First-principles data

HRhS₂ (Pmn2₁); TASK; median energy of the optical transitions 2.397 eV
GaNbTiHf (P4mm); HSE; formation energy -0.26 eV per atom
C₃₂H₂₆P₂O₄ (P1̄); HSE06+D3(BJ); computed smallest direct gap 1.851 eV; shear modulus (Hill average) 4.60 GPa; Young's modulus (Hill average) 12.15 GPa; Poisson's ratio (Hill average) 0.319
SrKCO₃F (P6̄m2); HSE06@PBE; computed smallest direct gap 5.998 eV [experiment: optical gap = 6.36 eV (single crystal, UV transmission cut-off wavelength)]
Al₅Ru₃Ti (Imm2), at 10 GPa; r²SCAN; lattice constant a 4.106 Å; lattice constant b 11.97 Å; lattice constant c 5.745 Å; density 5.718 g/cm³; mean distance to the nearest neighbour 2.461 Å; shortest distance from Ti to its first shell of neighbours 2.439 Å
CdLi₄N₂ (C2/m), under biaxial strain of +2.4% in the (0001) plane, other dimensions fixed; r²SCAN+D4 (remark: doubtful); mean electron effective mass 0.62 electron masses
TiAuB (P-3m1); RPA@r²SCAN; formation energy -0.63 eV per atom
WPt7 (I4/mmm); OFR2 (remark: doubtful: it includes the strain energy of another functional's geometry); formation energy -0.15 eV per atom
C₁₂H₁₂N₂Te₂ (P1̄), at 3 GPa; HSE06+D3; volume 9.8 Å³ per atom [experiment: C12H12N2Te2 (P-1) at ambient pressure: volume = 11.63 Å³/atom (93 K, diffraction)]
C₇H₈Cl₂O₄ (C2); r²SCAN+D3(BJ) (remark: doubtful); hole mass (harmonic mean over directions) 8.099 m_e
GaB₂N₃ (P6̄m2), in the AlB₂N₃ lattice; SCAN+rVV10; density of states within about 0.4 eV of the Fermi level 0.162 states/eV per atom
Ag₂C₃S₃ (P1̄); GGA-PBEsol; computed band gap 0.00 eV